First-principles data

monoclinic Ti₅HfN₆ (space group #10) (under biaxial strain of -3.6% in the (001) plane) was studied in PBEsol, where its distance from Hf to its farthest first-shell neighbor equals 2.156 Å and its perpendicular strain ε_⊥ along the (001) normal equals 2.797 %. 24R-SiC (applied [11̄00]–[0001] shear of +3%) was studied in PBE, where its strain energy E_s equals 4.737 meV/atom and its shear stress equals 4.803 GPa. Within PBE, YScAl2N4 (space group Pmm2) (-3% biaxial strain in the (001) plane) is found to have an atomic volume of 10.4 A^3/atom. rhombohedral TiZrMn₂O₆ (space group #146) (under biaxial strain of +3.6% in the (0001) plane) was studied in mBJ (remark: not the ground state), where its largest local magnetic moment (spin contribution) equals 4.605 μ_B. Within PBE, tetragonal Ga₂MnLa (space group #123) is found to have a density of states within about 0.2 eV of the Fermi energy of 0.814 states/eV per atom, a Fermi velocity averaged over the Fermi surface of 3.056 10⁵ m/s, a spin polarization near the Fermi level of -35.49 % and a largest local magnetic moment (spin contribution) of 3.064 μ_B. When HfO2 (P21/c) is measured, the shear modulus is 109.2 GPa (powder, sonic resonance at room temperature) and the Young's modulus is 283.6 GPa (powder, sonic resonance at room temperature). cubic HfO2 (space group Fm-3m) was studied in r2SCAN, where its harmonic average of the effective mass of holes over crystal directions equals 0.710 m0, its polycrystalline shear modulus in the Voigt-Reuss-Hill approximation equals 125.5 GPa, its VRH Young's modulus equals 327.3 GPa, its stiffness matrix element C11 equals 610.6 GPa and its stiffness matrix element C12 equals 112.5 GPa. orthorhombic Ru₉Nb₂Ta (space group #65) (under biaxial strain of +1.6% in the (100) plane) was studied in r2SCAN, where its distance from Nb to its farthest first-shell neighbor equals 2.785 Å and its perpendicular strain ε_⊥ along the (100) normal equals -1.105 %. Within PET-OMat-S (machine-learned potential), orthorhombic SnGaCuAg₅ (space group #25) is found to have a lowest q = 0 optical phonon frequency ν_opt (minus sign if imaginary) of 46.77 1/cm. rhombohedral V₂CO (space group #166) (under biaxial strain of -1.5% in the (0001) plane) was studied in PBE, where its density of states within about 0.2 eV of the Fermi energy equals 0.550 states/eV per atom, its Fermi velocity averaged over the Fermi surface equals 3.902 10⁵ m/s, its strain energy E_s equals 6.379 meV/atom and its ⟨σ_∥⟩ (tension positive) equals -7.504 GPa. Within PET-OMAD-S (machine-learned potential), YSc2N3 (space group Immm) (at 6 GPa) (remark: without LO-TO splitting) is found to have a top zone-centre optical mode of 571 1/cm. Within Stillinger-Weber (force field), trigonal ZnCdSeTe (space group #156) (-3% [11̄00] uniaxial strain) is found to have an atomic volume of 27.7 A^3/atom. Within PBE+D3(BJ), tetragonal BiAuO₂ (space group #99) is found to have an atomic volume of 15.9 A^3/atom. Cd2HfGeO6 (space group R3) (at 4 GPa) was studied in PBEsol, where its atomic volume equals 11.2 A^3/atom. Within r2SCAN, monoclinic ZrHf₂GeO₈ (space group #3) is found to have a computed smallest direct gap of 4.208 eV. Within PET-OMat-S (machine-learned potential), rhombohedral VTi₆C₂N₅ (space group #160) is found to have a stiffness matrix element C44 of 178.4 GPa, a VRH Poisson's ratio of 0.242, a longitudinal wave speed c_L in a polycrystal of 9.550 km/s, an isotropic aggregate V_S of 5.568 km/s and a θ_D^el of 863.5 K. Within LDA, orthorhombic Ni₆PtPd (space group #25) is found to have a density of states within about 0.2 eV of the Fermi energy of 1.874 states/eV per atom, a spin polarization near the Fermi level of -75.57 % and a largest local magnetic moment (spin contribution) of 0.674 μ_B. Within PBEsol0, monoclinic GeSi₂N₄ (space group #11) is found to have a computed smallest direct gap of 5.961 eV. Within PBEsol, monoclinic NiPdPtCo (space group #6) (under biaxial strain of -1% in the (001) plane) is found to have a magnetization M of 0.81 μB per atom. Within SevenNet-0 (machine-learned potential), Cd3ZnS4 (space group P-43m) is found to have a longitudinal wave speed c_L in a polycrystal of 4.217 km/s, an isotropic aggregate V_S of 1.982 km/s and a θ_D^el of 228.3 K. Within PET-OMat-S (machine-learned potential), orthorhombic InMn₃Ti₃P (space group #38) is found to have a polycrystalline shear modulus in the Voigt-Reuss-Hill approximation of 53.78 GPa, a VRH Young's modulus of 142.1 GPa, a VRH Poisson's ratio of 0.321, a longitudinal wave speed c_L in a polycrystal of 5.527 km/s, an isotropic aggregate V_S of 2.837 km/s and a θ_D^el of 391.5 K. Measurements on Al (Fm-3m) find a C12 of 61 GPa (face-centred cubic, literature experiment) and a Poisson's ratio of 0.35 (fcc). α-Al was studied in PBEsol (remark: doubtful), where its stiffness matrix element C12 equals 64.28 GPa and its VRH Poisson's ratio equals 0.325. orthorhombic Co₂MoAl (space group #65) was studied in PBEsol, where its atomic volume equals 12.1 A^3/atom. Within r2SCAN+D3(BJ)-ATM, monoclinic ZnCaCd₂Mg₂Se₆ (space group #8) is found to have an average electron effective mass of 0.18 m0. Within PBE, monoclinic Al₄GaYN₆ (space group #8) is found to have a heat of formation of -1.17 eV per atom. Within AM05, orthorhombic Cu₂TlBr₃ (space group #63) is found to have an atomic volume of 27.4 A^3/atom. When Ba (Im-3m) is measured, the volume is 62.50 Å³/atom (5 K, diffraction). tetragonal Ba (space group #139) was studied in LDA, where its atomic volume equals 50.2 A^3/atom. ScGa2AlO6 (space group R3) (on the lattice of ScIn2AlO6) was studied in PBEsol (remark: doubtful), where its harmonic average of the effective mass of holes over crystal directions equals 2.157 m0. trigonal Al₃In₃P₅As (space group #156) was studied in PBEsol, where its harmonic average of the effective mass of holes over crystal directions equals 0.260 m0. orthorhombic Sn₈AuSb (space group #21) (under biaxial strain of -2.4% in the (001) plane) was studied in SCAN (remark: doubtful: the k-mesh, or the interpolation on it, may be too coarse), where its density of states within about 0.2 eV of the Fermi energy equals 0.464 states/eV per atom. tetragonal ZnCuO₂ (space group #123) was studied in PBE+U+D3(BJ), where its density of states within about 0.2 eV of the Fermi energy equals 0.369 states/eV per atom and its Fermi velocity averaged over the Fermi surface equals 4.651 10⁵ m/s. A two-dimensional (2D) nanosheet of BiSbSe₃ (in-plane ε_xx = ε_yy = +2%) was studied in HSEsol, where its ionization potential equals 6.15 eV. Within WC, tetragonal Ti₂CaBaO₆ (space group #123) (under biaxial strain of +2.4% in the (110) plane) is found to have a computed E_gap of 1.69 eV.